Simulation summary

1. FePTa4 [#124], -2.4% biaxial strain in the (001) plane: vdW-DF-cx density of states within about 0.4 eV of the Fermi energy 0.830 states/eV per atom
2. Mo3S5TaTe3 [#6]: r2SCAN+D3(BJ) density of states within about 0.4 eV of the Fermi energy 0.360 states/eV per atom
3. Ga5Mn2 [#127], -4.5% biaxial strain in the (001) plane, other dimensions held: DFT-PBEsol density of states within about 0.4 eV of the Fermi energy 0.484 states/eV per atom, near-EF spin polarization -25.19 %, largest single-site spin moment (m_max) 1.861 μ_B, strain energy Es 64.00 meV per atom, mean in-plane stress σ∥ (positive = tensile) -17.80 GPa [experimental value: unstrained Ga5Mn2 (P4/mbm): ordered moment = 1.777 μB (for Mn, neutron diffraction)]
4. CsCl-type BiTh: HSEsol+SOC density of states within about 0.4 eV of the Fermi energy 0.804 states/eV per atom
5. CoRhScSi2 [#5], +0.5% uniaxial strain along [100]: DFT (r2SCAN) density of states within about 0.4 eV of the Fermi energy 0.469 states/eV per atom, strain energy Es 0.324 meV per atom, uniaxial normal stress (compression negative) 1.373 GPa
6. In2AsP [P4/mmm]: DFT (LDA) density of states within about 0.4 eV of the Fermi energy 0.472 states/eV per atom
7. BGa2N2Sb [#156]: optB88-vdW density of states within about 0.4 eV of the Fermi energy 0.108 states/eV per atom
8. LaMn2NSn2 [#65], on the lattice of LaMn2Ge2N: DFT-PBEsol (remark: doubtful: the average over energy may be far from the value at the Fermi level itself, and can even change the other way) density of states within about 0.4 eV of the Fermi energy 0.691 states/eV per atom